{"compound": "RuRh2Zn", "space_group": "P4/mmm", "method": "GGA-PBEsol", "near-Fermi-level density of states (DOS, window half-width ≈ 0.2 eV) [states/eV per atom]": 0.664, "mean carrier speed at the Fermi energy [10⁵ m/s]": 4.555, "polycrystalline shear modulus in the Voigt-Reuss-Hill approximation [GPa]": 134.4, "aggregate Young's modulus Y (VRH) [GPa]": 341.0, "elastic tensor component C11 [GPa]": 484.0, "elastic tensor component C12 [GPa]": 99.68}
{"compound": "CaScS2", "space_group": "P4/mmm, no. 123", "system": "on the lattice of CaYS2", "method": "LDA", "near-Fermi-level density of states (DOS, window half-width ≈ 0.2 eV) [states/eV per atom]": 0.427, "mean carrier speed at the Fermi energy [10⁵ m/s]": 5.337}
{"compound": "K4CuP2S8", "space_group": "P-1, no. 2", "method": "PBEsol+SOC", "largest atomic spin magnetic moment [Bohr magnetons]": 0.330, "largest orbital moment magnitude on any atom [Bohr magnetons]": 0.021}
{"compound": "Ir6PbGe5", "space_group": "R32, no. 155", "method": "GGA-PBEsol", "polycrystalline longitudinal sound velocity [km s⁻¹]": 4.328, "aggregate shear-wave velocity V_S [km s⁻¹]": 2.115, "Debye temperature derived from elastic moduli [K]": 279.7}
{"compound": "W3NbMo2Ru3Ni3", "space_group": "P-1", "method": "HSE", "calculated energy band gap [eV]": 0.00}
{"compound": "K4ZnSb2", "space_group": "R-3m, no. 166", "system": "+2% biaxial strain in the (10-10) plane, other dimensions held", "method": "HSE", "minimum optical phonon frequency ω_min at the Γ point (imaginary modes negative) [cm⁻¹]": 26.69}
{"compound": "Rh10SnPb", "space_group": "C2/m, no. 12", "system": "+2% uniaxial strain along [100]", "method": "PET-OMat-S (machine-learned potential)", "energy difference ΔE with respect to the unstrained lattice [meV per atom]": 3.532, "uniaxial stress σ (positive in tension) [GPa]": 3.738}
{"compound": "Mg6ZnO7", "space_group": "R-3m, no. 166", "system": "at 4 GPa", "method": "r²SCAN", "cell volume per atom [Å³/atom]": 9.1}
{"compound": "Hf3Fe2CoPt6", "space_group": "C2/m", "method": "GGA-PBEsol", "remark": "doubtful: it relaxed to a cell whose proportions differ from the given one's by over 8%", "near-Fermi-level density of states (DOS, window half-width ≈ 0.4 eV) [states/eV per atom]": 0.605, "near-E_F spin polarization [%]": -76.97, "polycrystalline shear modulus in the Voigt-Reuss-Hill approximation [GPa]": 120.0, "aggregate Young's modulus Y (VRH) [GPa]": 307.3, "maximum zone-centre vibrational frequency of the computational cell [cm⁻¹]": 214.7, "largest atomic spin magnetic moment [Bohr magnetons]": 2.115}
{"compound": "CdGa2SnAs4", "space_group": "I-42m, no. 121", "method": "rev-vdW-DF2", "bulk modulus [GPa]": 53}
{"compound": "BeTe", "space_group": "F-43m", "system": "-0.75% uniaxial strain along [001]", "method": "r²SCAN", "energy difference ΔE with respect to the unstrained lattice [meV per atom]": 0.321, "uniaxial stress σ (positive in tension) [GPa]": -0.592}
{"compound": "ZrIrSb", "space_group": "F-43m, no. 216", "method": "DD-RSH-CAM", "calculated energy band gap [eV]": 1.89, "observed": "optical gap 1.9 eV (diffuse reflectance)"}
{"compound": "Fe8Co2GaSn", "space_group": "I4/mmm, no. 139", "method": "HSE", "remark": "doubtful: it relaxed to a cell whose proportions differ from the given one's by over 8%", "cell volume per atom [Å³/atom]": 13.4}
{"compound": "Cd5Ag", "space_group": "P-6m2, no. 187", "method": "PET-OMAD-S (machine-learned potential)", "bulk modulus [GPa]": 65}
{"compound": "alpha′-Ga2S3", "space_group": "Cc, no. 9", "system": "-1.2% biaxial strain in the (001) plane", "method": "r²SCAN", "calculated lowest direct band-gap energy E_dir [eV]": 2.341, "observed": "unstrained Ga2S3 (Cc): band gap 3.2 eV"}
{"compound": "α-ThSi2-type LaSi2", "method": "r²SCAN", "lattice constant a [Å]": 4.388, "c-axis lattice parameter [Å]": 13.63, "calculated density [g/cc]": 4.938, "average distance from each atom to its closest neighbor [Å]": 2.602, "observed": "a = 4.27, c = 13.74 Å (ThSi2 type), density 5.14 g/cm³ (tetragonal, theoretical density)"}
{"compound": "LuCuSi", "space_group": "P6_3mc, no. 186", "method": "WC", "near-Fermi-level density of states (DOS, window half-width ≈ 0.2 eV) [states/eV per atom]": 0.178}
{"compound": "pyrite-type RuS2", "system": "at 6 GPa", "method": "r²SCAN", "calculated lowest direct band-gap energy E_dir [eV]": 1.169, "observed": "RuS2 (Pa-3) at ambient pressure: smallest direct gap 1.85 eV"}
{"compound": "Cs2TeI4", "space_group": "I4/mmm, no. 139", "method": "HSE", "calculated lowest direct band-gap energy E_dir [eV]": 2.521}
{"compound": "MgScHf2N", "space_group": "P4/mmm, no. 123", "method": "MS-PBEl", "calculated energy band gap [eV]": 0.00}
{"compound": "InAlPAs", "space_group": "Pmm2, no. 25", "system": "-3.6% biaxial strain in the (010) plane", "method": "r²SCAN", "lattice constant a [Å]": 3.924, "unit-cell edge length b [Å]": 4.207, "c-axis lattice parameter [Å]": 5.583, "calculated density [g/cc]": 4.463, "average distance from each atom to its closest neighbor [Å]": 2.416, "min. In–1NN distance [Å]": 2.530}
{"compound": "BaSrPdGa", "space_group": "R3m, no. 160", "method": "LDA", "near-Fermi-level density of states (DOS, window half-width ≈ 0.2 eV) [states/eV per atom]": 0.978, "mean carrier speed at the Fermi energy [10⁵ m/s]": 3.167}
{"compound": "Pt3Pd", "space_group": "I4/mmm, no. 139", "system": "-1.5% biaxial strain in the (001) plane", "method": "EAM (force field)", "cell volume per atom [Å³/atom]": 14.8}
{"compound": "BeZn4S4Se", "space_group": "R3m", "method": "GGA-PBEsol", "bulk modulus [GPa]": 78}